crystal, space group, experiment, theory, formation energy [eV/atom]
orthorhombic zinc monoantimonide, Pbca, "formation enthalpy = -15.8 kJ/mol (at 298 K, by drop solution calorimetry)", HSE06, -0.10
alpha-tantalum hemicarbide, -, formation enthalpy = -210 kJ/mol (298.15 K), HSE06+D3, -0.78
tetragonal CsPb₂Br₅, I4/mcm, -, r²SCAN+rVV10, -1.34
monoclinic manganese tetraboride, P2₁/c, -, BLYP, -0.21